Ni2RuCo3Sc6 [I4mm, No. 107]; LDA (remark: doubtful: it includes the strain energy of another functional's geometry); formation energy from the elements: -0.46 eV atom⁻¹
AuLi2NaI4 [I-42m, No. 121]; WC; hole effective mass (harmonic mean over directions): 1.056 m_e; modulus of rigidity (Hill average): 2.05 GPa; modulus of elasticity (Hill average): 5.93 GPa; single-crystal elastic constant C11: 21.11 GPa; single-crystal elastic constant C12: 17.05 GPa
ordered Si0.5Sn0.5 [P3m1, No. 156], (10-10)-plane biaxial strain: +1.2%; OFR2; D(E) averaged from about 0.2 eV below to about 0.2 eV above EF: 0.180 states/eV per atom
AlAgSiTe4 [I-4, No. 82]; PBEsol; average electron effective mass: 0.41 m_e
Zr3La6O2 [I4/mmm, No. 139]; LDA (remark: doubtful: it includes the strain energy of another functional's geometry); formation energy from the elements: -0.66 eV atom⁻¹
BiLa3S3 [C2/m, No. 12]; HSE06; frequency of the lowest Γ-point optical mode (negative values denote imaginary frequencies): 30.45 cm^-1
CuNb5 [P4/mmm, No. 123]; r²SCAN; D(E) averaged from about 0.2 eV below to about 0.2 eV above EF: 0.979 states/eV per atom; unscreened plasma energy averaged over polarisation directions: 5.970 eV; intraband plasma frequency ωp (E ∥ ab): 6.482 eV; ħω_p,c: 4.784 eV; ρ0λ averaged over transport directions: 7.156 10⁻¹⁶ Ω m²; basal-plane ρλ: 5.975 10⁻¹⁶ Ω m²
Hg4Zn2STe5 [P3m1, No. 156]; r²SCAN; formation energy from the elements: -0.31 eV atom⁻¹
Li3Fr2Br5 [C2/m, No. 12]; SOGGA; hole effective mass (harmonic mean over directions): 1.113 m_e
La3P2Se [C2/m]; r²SCAN; D(E) averaged from about 0.4 eV below to about 0.4 eV above EF: 0.330 states/eV per atom; maximum zone-centre vibrational frequency of the computational cell: 265.9 cm^-1
PdNiSi2 [Pmm2]; r2SCAN+rVV10+SOC; mean atomic volume: 12.7 A^3/atom
ordered Ti0.5Zr0.5Si [C2/m, No. 12]; HSE06; calculated band gap Eg: 0.00 eV
ordered Mn2FeGe0.5Si0.5 [P-4m2, No. 115]; PBEsol (remark: doubtful; without LO-TO splitting); highest-frequency Γ mode without LO–TO splitting: 366 cm^-1
In2NP [Pmn21]; r²SCAN; mass density: 5.683 g/cm³; ⟨dNN⟩: 2.265 Å; lattice parameter a: 3.811 Å; b: 6.773 Å; lattice parameter c: 6.218 Å; mean first-shell distance at the In site: 2.227 Å
Zn2Mg2Hg3Se7 [P1, No. 1]; LDA (remark: doubtful: it includes the strain energy of another functional's geometry); formation energy from the elements: -0.60 eV atom⁻¹
Pt3Co [R-3m, No. 166]; AM05+SOC; net magnetic moment μ: 0.70 μB per atom; vs experiment: Co0.25Pt0.75 (Pm-3m): saturation moment per atom 0.7 μB